At the DFT-PBEsol level, hcp Al (space group P6$_3$/mmc) (pressure: 4.5 GPa) shows a density of states N(E) averaged over approximately E$_F$ ± 0.2 eV of 0.410 states/eV per atom and a mean magnitude of the group velocity on the Fermi surface of 14.50 10⁵ m/s.
According to DFT-PBE, Pt$_3$NiGe$_2$Si$_2$ (space group Pm) ((100)-plane biaxial strain: +3%) has an atomic volume of 16.0 Å^3/atom.
At the DFT-PBE level, MnZnPd2 (space group Pmmm) shows a magnetic moment of 1.09 μB/atom.
At the DFT-PBEsol level, the zinc nickel oxide ZnNiO$_2$ (space group R$\bar{3}$m) shows a formation energy of -0.98 eV/atom.
According to DFT-PBEsol, RuMoN (space group P4/nmm) (on the lattice of TaMoN) has a calculated bandgap energy of 0.00 eV.
According to SevenNet-0 (machine-learned potential), SbNbO$_4$ (space group P2$_1$/c) has a formation energy of -2.08 eV/atom.
According to RPBE, In$_2$PAs (space group P$\bar{4}$m2) has a bulk modulus K of 50 GPa.
According to DFT-PBE, Hf2GeSiO8 (space group Cmmm) has an electron effective mass m* of 0.41 m₀.
At the DFT-r2SCAN level, the indium scandium nitride InScN$_2$ (space group P$\bar{4}$m2) ((001)-plane biaxial strain: -0.5%) shows a calculated bandgap energy of 1.64 eV.
At the DFT-PBEsol level, the cadmium zinc oxide CdZnO$_2$ (space group R3m) (sheared by +2.25% between the [11$\bar{2}$0] and [0001] axes) shows an average nearest-neighbor distance ⟨d$_{NN}$⟩ of 2.017 Å, a shortest Zn–neighbor distance in the first coordination shell of 1.937 Å and a distance from Zn to its farthest first-shell neighbor of 2.033 Å.
According to DFT-PBEsol, the gold scandium oxide AuScO$_2$ (space group P6$_3$/mmc) ((0001)-plane biaxial strain: +1.5%) has a hole conductivity effective mass (directional harmonic mean) of 0.655 m₀, a strain energy of 3.722 meV atom⁻¹ and a mean in-plane stress (negative in compression) of 3.034 GPa.
According to DFT-HSE06, the hafnium titanium vanadium oxide HfTi$_2$VO$_8$ (space group P$\bar{4}$m2) has a maximum spin magnetic moment on a single atom of 1.004 μ_B.
Experiment gives Au (phase not stated) a band gap of 0 eV (a metal, no gap). According to AM05, Au (space group I4/mmm) has a calculated bandgap energy of 0.00 eV.
According to PBE0@PBE, cubic K$_2$SnBr$_6$ ((001)-plane biaxial strain: -0.8%) has a calculated bandgap energy of 2.93 eV.
At the DFT-r2SCAN level, H$_2$InFeO$_4$ (space group Pm) (remark: not the ground state; doubtful: it includes the strain energy of another functional's geometry) shows a formation energy of -1.48 eV/atom.
According to DFT-PBE, NiAgIn$_3$ intermetallic (space group P3m1) ((10$\bar{1}$0)-plane biaxial strain: +1%) has a density of states N(E) averaged over approximately E$_F$ ± 0.2 eV of 0.300 states/eV per atom, a strain energy of 1.354 meV atom⁻¹ and a mean in-plane stress (negative in compression) of 1.055 GPa.
At the DFT-PBE level, Ga$_3$Al$_3$N$_5$P (space group P3m1) (uniaxial [1$\bar{1}$00] strain of -0.5%) shows an atomic volume of 12.4 Å^3/atom.
According to DFT-r2SCAN, a 2D form of Al$_2$SeS has an electron affinity (EA) of 3.86 eV.
Experiment gives SrZrO3 (Pnma) a volume of 13.79 Å³/atom (diffraction). According to DFT-PBEsol, the strontium zirconium oxide SrZrO$_3$ (space group Amm2) has an atomic volume of 14.3 Å^3/atom.
At the DFT-PBE level, the gallium indium nitride GaIn$_3$N$_4$ (space group P$\bar{4}$3m) shows a bulk modulus K of 132 GPa.
According to r²SCAN+rVV10, Al$_2$B$_4$N$_5$P (space group Cm) (pressure: 0.5 GPa) has a density of states N(E) averaged over approximately E$_F$ ± 0.4 eV of 0.082 states/eV per atom.
Experiment gives NiAl (Pm-3m) a = 2.88 Å (B2, kappa-iii precipitate in cast nickel-aluminium bronze) and a density of 5.9 g/cm³ (B2, approximate). At the DFT-r2SCAN level, B2 NiAl (space group Pm$\bar{3}$m) shows a cell length a of 2.862 Å, a theoretical density of 6.071 g/cm3 and an average nearest-neighbor distance ⟨d$_{NN}$⟩ of 2.478 Å.
At the BLYP level, WC-type VN (space group P-6m2) shows a DOS at E$_F$ of 0.160 states/eV per atom and a mean magnitude of the group velocity on the Fermi surface of 2.236 10⁵ m/s.
At the rVV10 level, Ga$_2$AlB$_2$N$_5$ (space group Imm2) ((001)-plane biaxial strain: -3.6%) shows a calculated bandgap energy of 2.78 eV.